Computed values

Calculations on Ca2AuSb (Fm-3m) (on the lattice of Ca2AuBi) with hybrid DFT (HSE06) yield a theoretical minimum direct band gap of 0.344 eV.

As measured, Mg0.5Zn0.5O (alloy, P63mc) has a band gap of 4.5 eV (film). Calculations on ordered Mg0.5Zn0.5O (R3m) (at 10 GPa) with DFT (LDA) yield a theoretical minimum direct band gap of 1.824 eV.

In experiments on unstrained AgInO2 (3-layer polytype, R-3m), the smallest direct gap is 3.0 eV (powder, diffuse reflectance). With rMS-RPBEl, we obtain for delafossite AgInO2 (R-3m) (+2.4% uniaxial strain along [1-100]) a theoretical minimum direct band gap of 1.107 eV.

With mTASK, we obtain for Tl3Ga3S3Te2Se (P31m) a theoretical minimum direct band gap of 0.348 eV.

Calculations on tetragonal barium dioxide (I4/mmm) (-4.5% biaxial strain in the (110) plane, other dimensions held) with HSEsol yield a theoretical minimum direct band gap of 3.557 eV.

With HISS, we obtain for Cd3HgS2Se2 (R3m) a theoretical minimum direct band gap of 1.374 eV, a mh* (harmonic average over directions) of 0.293 m_e, a modulus of rigidity (Hill average) of 18.64 GPa, an E_VRH of 50.64 GPa, an elastic constant C11 of 90.38 GPa and an elastic constant C12 of 46.63 GPa.

With hybrid DFT (HSE06), we obtain for ordered Sn0.2Si0.3Ge0.5 (R3m) (+0.75% shear strain between [0001] and [1-100]) a theoretical minimum direct band gap of 0.380 eV, a total energy per atom referenced to zero strain of 0.195 meV per atom and a shear stress of 0.341 GPa.

Calculations on ordered Sn0.75Ge0.25O2 (Immm) with DFT-PBEsol yield a theoretical minimum direct band gap of 0.922 eV.

With hybrid DFT (HSE06), we obtain for Mg2Hg2S3Se (R3m) a theoretical minimum direct band gap of 1.125 eV.

In the lab, unstrained AlN (adamantine, P63mc) shows a band gap of 6.2 eV (300 K). With hybrid DFT (HSE06), we obtain for 2H-aluminium nitride (-0.5% uniaxial strain along [0001]) a theoretical minimum direct band gap of 5.627 eV.

Calculations on cubic CsO4Cl with RS-DDH yield a theoretical minimum direct band gap of 10.03 eV.

With r2SCAN0, we obtain for Ca4As2BrI (R-3m) (+4.5% shear strain between [11-20] and [1-100]) a theoretical minimum direct band gap of 3.214 eV.

With DFT (r2SCAN), we obtain for CsHS (cesium bisulfide) (P21/m) a theoretical minimum direct band gap of 3.666 eV.

Calculations on Rb2LiBi (Cmcm) with DFT (LDA) yield a theoretical minimum direct band gap of 0.626 eV.

Calculations on ScGaN2 (Pmc21) with hybrid DFT (HSE06) yield a theoretical minimum direct band gap of 3.736 eV.

With DFT (r2SCAN), we obtain for Ruddlesden–Popper LiLaTiO4 a theoretical minimum direct band gap of 2.944 eV.

With hybrid DFT (HSE06), we obtain for PbSnSSe (R3m) (-0.8% uniaxial strain along [1-100]) a theoretical minimum direct band gap of 0.345 eV.

With vdW-DF2, we obtain for Si7C (Pmm2) (-2.4% uniaxial strain along [100]) (remark: doubtful: the gap is so narrow that the bands may be crossed or inverted) a theoretical minimum direct band gap of 0.039 eV.

With hybrid DFT (HSE06), we obtain for In2AlP2As (I-4m2) (+0.8% biaxial strain in the (001) plane) a theoretical minimum direct band gap of 1.706 eV.

With r2SCAN+D3(BJ), we obtain for SrCuYSe3 (P21/m) (on the lattice of SrCuBiSe3) a theoretical minimum direct band gap of 0.919 eV.

Calculations on Pb2MgSnTe4 (R3m) (+2% biaxial strain in the (11-20) plane) with sX-LDA yield a theoretical minimum direct band gap of 0.911 eV.

With r2SCAN+D3(BJ)-ATM+SOC, we obtain for Ag3TaSSe3 (R3m) (-1.5% biaxial strain in the (0001) plane) a theoretical minimum direct band gap of 2.278 eV.

When unstrained LiInTe2 (tetragonal, I-42d) is measured, the band gap is 1.5 eV (direct). With B1WC, we obtain for chalcopyrite lithium indium ditelluride (+2.4% biaxial strain in the (110) plane, other dimensions held) a theoretical minimum direct band gap of 2.133 eV.

When HgSe (F-43m) is measured, the band gap is 0.0 eV (zero-gap material). With CAM-B3LYP, we obtain for wurtzite HgSe (P63mc) a theoretical minimum direct band gap of 2.049 eV.

With r2SCANh, we obtain for ilmenite-type zinc metagermanate (R-3) a theoretical minimum direct band gap of 4.255 eV.

With DFT (LDA), we obtain for HfZrO4 (I-4m2) (at 10 GPa) a theoretical minimum direct band gap of 4.215 eV.

Calculations on PbH2CdO2Cl2 (P3m1) with DFT (r2SCAN) yield a theoretical minimum direct band gap of 3.633 eV.

Calculations on Ga2SiS (I-42d) (+2% uniaxial strain along [100], other dimensions held) with r2SCAN-L yield a theoretical minimum direct band gap of 1.448 eV.

Calculations on HfTi2C3 (P3m1) with DD-RSH-CAM yield a theoretical minimum direct band gap of 0.958 eV.

Calculations on CaN2Cl2 (C2/m) with GW (G₀W₀@PBEsol) yield a theoretical minimum direct band gap of 9.619 eV.

Calculations on Ag2HgGeTe4 (I-4) (-1.5% biaxial strain in the (001) plane) with B1WC yield a theoretical minimum direct band gap of 0.468 eV.

Calculations on SnCdSe2 (P63mc) with mBJ yield a theoretical minimum direct band gap of 1.715 eV.